B3LYP gives the gallium aluminum nitride GaAl2N3 (#36) (on the lattice of InAl2N3) a computed energy gap of 4.20 eV. In experiments on GaAl2N3 (alloy, P63mc), the band gap is 4.87 eV (film, optical transmittance and reflectance). PBE+D3(BJ) gives the gold indium chloride AuInCl4 (#12) an average electron effective mass of 0.47 m₀. DFT-PBEsol predicts that the potassium copper arsenide K2CuAs (#63) (-2.25% biaxial strain in the (001) plane) has a computed energy gap of 1.05 eV. DFT-PBE gives a sheet of molybdenum tungsten telluride MoWTe4 (-0.75% biaxial strain in its plane) a valence band maximum below the vacuum level of 4.69 eV. optB88-vdW gives isoferroplatinum (FePt3) (remark: not the ground state) a net magnetic moment μ of 1.05 Bohr magnetons per atom. In the lab, FePt3 (disordered, Fm-3m) shows a saturation moment per atom of 1 μB (disordered by plastic deformation, 24.9 at.% Fe). DFT-PBE gives the lithium tantalum niobium oxide Li2TaNbO6 (#146) (-0.8% uniaxial strain along [0001]) a cell volume per atom of 10.8 A^3/atom. PET-OMat-S (machine-learned potential) predicts that the scandium indium aluminum nitride Sc3In2Al3N8 (#12) has a formation enthalpy of -1.01 eV atom⁻¹. PW91 predicts that Sc3AlN4 (Cmmm) (+1% uniaxial strain along [001]) has a computed direct gap Eg,dir of 0.201 eV. PBE+U gives the europium mercury selenide EuHgSe2 (#26) a net magnetic moment μ of 0.00 Bohr magnetons per atom. DFT-PBE predicts that the copper lead oxide Cu2PbO2 (#15) (-1.5% biaxial strain in the (010) plane) has a strain-induced change in total energy of 1.917 meV/atom and a ⟨σ∥⟩ (tension positive) of -1.211 GPa. DFT-PBEsol gives Hf2ZrSiO8 (#119) (+1.5% biaxial strain in the (001) plane) (remark: doubtful) a harmonic average of the effective mass of holes over crystal directions of 4.225 m₀. DFT-PBEsol gives LaSbAl2O6 (#155) a harmonic average of the effective mass of holes over crystal directions of 1.059 m₀.